Calculations on CsLaFeTaO6 in No. 216 with PBE yield a ΔHf of -2.28 eV/atom.
Calculations on ordered W0.5Mo0.5O3 in No. 4 with PBE (remark: doubtful: it includes the strain energy of another functional's geometry) yield a ΔHf of -2.03 eV/atom.
With r²SCAN, we obtain for Li2MgSnGe2 in R3m (remark: doubtful: it includes the strain energy of another functional's geometry) a ΔHf of -0.27 eV/atom.
With PBEsol, we obtain for HfPtS2Se2 in No. 10 (remark: doubtful: it includes the strain energy of another functional's geometry) a ΔHf of -0.86 eV/atom.
With PBE, we obtain for Ti2CS in P63/mmc (remark: doubtful: it includes the strain energy of another functional's geometry) a ΔHf of -1.33 eV/atom.
With PBEsol, we obtain for ZrSe2 in Fm-3m a ΔHf of -1.05 eV/atom.
With vdW-DF, we obtain for AlB3P4 in No. 44 (remark: doubtful: it includes the strain energy of another functional's geometry) a ΔHf of 0.04 eV/atom.
With PBEsol, we obtain for Sn2Si5Ge7 in No. 44 (Imm2 order with 48% unlike pairs) a ΔHf of 0.04 eV/atom.
Calculations on Pt5RuGe2Si in Pm with MACE-MPA-0 (machine-learned potential) yield a ΔHf of -0.40 eV/atom.
With r²SCAN, we obtain for Pb2CuHgO4 in P4/mmm a ΔHf of -0.82 eV/atom.
Calculations on TaV in No. 65 with r²SCAN (remark: doubtful: it includes the strain energy of another functional's geometry) yield a ΔHf of 0.09 eV/atom.
With PBEsol, we obtain for TlInSeTe in No. 46 a ΔHf of -0.39 eV/atom.
Calculations on TlAuSnF6 in P3m1 with PBEsol yield a ΔHf of -1.78 eV/atom.
Calculations on InGaAlP3 in No. 156 with PBEsol yield a ΔHf of -0.37 eV/atom.
With SevenNet-0 (machine-learned potential), we obtain for NiPt6Ge in P4/mmm a ΔHf of -0.17 eV/atom.
As measured, RhAl (Pm-3m) has a formation enthalpy of -212.7 kJ/mol, or -1.102 eV/atom (powder, direct synthesis calorimetry). Calculations on RhAl in P3m1 with PET-OMat-S (machine-learned potential) yield a ΔHf of -0.39 eV/atom.
With SevenNet-0 (machine-learned potential), we obtain for Sb2POI in No. 129 a ΔHf of -0.49 eV/atom.
Calculations on ordered W0.5Mo0.5N in No. 156 with revTPSS (remark: doubtful: it includes the strain energy of another functional's geometry) yield a ΔHf of -0.35 eV/atom.
With PET-OMAD-S (machine-learned potential), we obtain for HfTaC2 in No. 8 a ΔHf of -0.90 eV/atom.
With PBE, we obtain for YSc2N3 in No. 11 a ΔHf of -1.88 eV/atom.
Calculations on ZrMoN2 in No. 187 with RPBE (remark: doubtful: it includes the strain energy of another functional's geometry) yield a ΔHf of -0.88 eV/atom.
Calculations on Ba2SrSn3O9 in No. 65 with RPBE (remark: doubtful: it includes the strain energy of another functional's geometry) yield a ΔHf of -1.97 eV/atom.
Calculations on K2SeBr6 in No. 225 with SevenNet-0 (machine-learned potential) yield a ΔHf of -1.02 eV/atom.
With PET-MAD-S 1.6 (machine-learned potential), we obtain for HgZn5Te6 in No. 8 a ΔHf of -0.53 eV/atom.
With PBE, we obtain for Ru2CoNiSi8 in No. 8 (remark: doubtful: it includes the strain energy of another functional's geometry) a ΔHf of -0.40 eV/atom.
Calculations on Al3V3P8 in No. 146 with PBEsol yield a ΔHf of -0.05 eV/atom.
With MACE-MPA-0 (machine-learned potential), we obtain for BaLaBiH8 in No. 5 a ΔHf of -0.17 eV/atom.
With LDA, we obtain for Ge2SiC2 in No. 160 a ΔHf of 0.73 eV/atom.
With PBEsol, we obtain for ordered In1.5Ga0.5O3 in No. 155 a ΔHf of -1.72 eV/atom.
With PBE, we obtain for RuPtGeSi in No. 4 a ΔHf of -0.38 eV/atom.
Calculations on LiAlS2 in No. 160 with LAK yield a ΔHf of -1.36 eV/atom.
With vdW-DF-cx, we obtain for ordered Sn0.625Ge0.375O in No. 99 (P4mm order with 33% unlike pairs) (remark: doubtful: it includes the strain energy of another functional's geometry) a ΔHf of -1.27 eV/atom.